formula, space group, case, experiment, theory, remark, result
B1 lithium fluoride, -, -, "longitudinal speed of sound 7.323 km/s (isotropic speed), transverse speed of sound 4.29 km/s (298 K), Debye temperature 740 K (0 K, calorimetric, low-temperature heat capacity)", revPBE+D3, -, longitudinal speed of sound 7.39 km/s; transverse speed of sound 4.56 km/s; Debye temperature 747 K
Sr2Bi2O5, Pnma, -, -, r²SCAN, -, volume 19.0 Å³/atom
CsTa3O6(SeO3)2, P-3m1, -, -, HSEsol, -, calculated least direct gap 4.18 eV
klockmannite copper(II) selenide, P63/mmc, -, "formation enthalpy -39.5 kJ/mol (α, 298 K)", "BEEF-vdW, with its ensemble's spread", -, formation energy -0.12 eV/atom
pyrophanite (manganese titanate), -, -, "ordered moment 4.529 μB (for Mn, 5 K, neutron powder diffraction)", r²SCAN, -, spin moment of Mn 4.06 μB
zinc blende aluminum phosphide, F-43m, -, bulk modulus 95 GPa, PBE0, -, bulk modulus 91 GPa
rock-salt BaS, Fm-3m, -, refractive index 2.15 (at 589 nm), revPBE, "of the electrons alone, at long wavelengths", refractive index 2.14; birefringence 0.000
BiMnO3 (bismuth manganite), C2/c, -, -, vdW-DF2, "the same as without the splitting, since it is a metal in vdW-DF2", highest phonon at Γ with LO-TO splitting 492 cm⁻¹
AsSeI, P21/c, -, -, RPBE, it relaxed far from the starting structure, lattice constant a 11.800 Å; lattice constant b 5.184 Å; lattice constant c 16.181 Å; cell angle β 136.52 degrees
NaCl-type potassium bromide, -, -, "formation enthalpy -392.1 kJ/mol (298 K, thermochemical tables)", SCAN, -, formation energy -1.97 eV/atom
cubic perovskite rubidium cobalt fluoride, -, structure relaxed with r2SCAN+rVV10, "refractive index 1.504 (powder, at 589 nm, grain immersion)", PBEsol+U, "on the structure from r²SCAN+rVV10, of the electrons alone, at long wavelengths", refractive index 1.64; birefringence 0.000
YAu3, Pmmn, -, -, B3LYP, -, formation energy -0.81 eV/atom